Calculated properties

[r2SCAN+rVV10] Ti2SeS2 (space group Fddd, no. 70): volume = 18.3 Å³ per atom
[DFT-r2SCAN] Al2HfN3 (space group P-3m1): volume = 9.4 Å³ per atom
[r2SCAN+rVV10] Ag2ZnCoS3 (space group Pm, no. 6): volume = 17.5 Å³ per atom
[r2SCAN+rVV10] Sc2SnTe5 (space group C2/m, no. 12): volume = 31.0 Å³ per atom
[r2SCAN+rVV10] Cd2TeSe (space group R3m, no. 160): volume = 31.4 Å³ per atom
[DFT-r2SCAN] RbK3Na2Al2H12 (space group P-4m2, no. 115): volume = 13.3 Å³ per atom
[DFT-r2SCAN] BaHgGe2O6 (space group P-31m): volume = 14.7 Å³ per atom
[r2SCAN+U] K2Mn7Fe4O20(OH)2 (space group P1, no. 1): volume = 10.2 Å³ per atom
[DFT-r2SCAN] BaMgSn2Se6 (space group P1, no. 1): volume = 31.0 Å³ per atom
[r2SCAN+rVV10] MgMn2Rh2P4 (space group Cmcm): volume = 15.0 Å³ per atom
[DFT-r2SCAN] Li14MgNi3N6 (space group P31m, no. 157): volume = 10.9 Å³ per atom
[DFT-r2SCAN] Ga2Ge7 (space group P-6m2, no. 187): volume = 22.5 Å³ per atom
[SCAN] Ca5Te4Se (space group I4/m, no. 87): volume = 31.1 Å³ per atom
[DFT-r2SCAN] NaCaNi2N2 (space group P42/nnm, no. 134): volume = 14.3 Å³ per atom
[DFT-r2SCAN] Tc3MnC (space group Pm-3m, no. 221): volume = 13.2 Å³ per atom
[r2SCAN+rVV10] V3Te2Se (space group Pmmn, no. 59): volume = 21.1 Å³ per atom
[r2SCAN+rVV10] Li4MnTiTa3S9 (space group R3m): volume = 15.9 Å³ per atom
[r2SCAN+rVV10] Y2IrSe5 (space group Pbam, no. 55): volume = 21.7 Å³ per atom
[DFT-r2SCAN] SrCuZnF7 (space group C2/c, no. 15): volume = 12.1 Å³ per atom
[DFT-r2SCAN] Zr4TaB2 (space group C2/m): volume = 17.0 Å³ per atom
[DFT-r2SCAN] CuMgGe3N5 (space group P21, no. 4): volume = 11.4 Å³ per atom
[DFT-r2SCAN] Lu2TeO6 (lutetium tellurate) (space group C2/c, no. 15), without spin polarization: volume = 12.4 Å³ per atom
[DFT-r2SCAN] Ga2B (space group C2/m, no. 12): volume = 15.9 Å³ per atom
[DFT-r2SCAN] Sr2Mg3S5 (space group P3): volume = 22.0 Å³ per atom
[DFT-r2SCAN] SrCo4Al2Ge2 (space group P4/mmm, no. 123): volume = 14.8 Å³ per atom
[DFT-PBEsol] TiVGa (space group P63/mmc): volume = 14.3 Å³ per atom
[r2SCAN+rVV10] RhSiSb (space group Cmce): volume = 17.9 Å³ per atom
[r2SCAN+rVV10] CuTe (copper(II) telluride) (space group P4/nmm, no. 129), without spin polarization: volume = 22.7 Å³ per atom [measured: CuTe (Pmmn): volume = 21.37 Å³/atom (diffraction)]
[DFT-r2SCAN] SrScRhS4 (space group R3m): volume = 21.1 Å³ per atom
[r2SCAN+rVV10] Te2S3 (space group C2, no. 5): volume = 28.6 Å³ per atom
[DFT-r2SCAN] Tm2Ge2O7 (thulium pyrogermanate) (space group Fd-3m, no. 227): volume = 10.8 Å³ per atom [measured: Tm2Ge2O7 (P41212): volume = 12.78 Å³/atom (diffraction)]
[DFT-r2SCAN] BaSrYTaO6 (space group P42/n, no. 86): volume = 14.6 Å³ per atom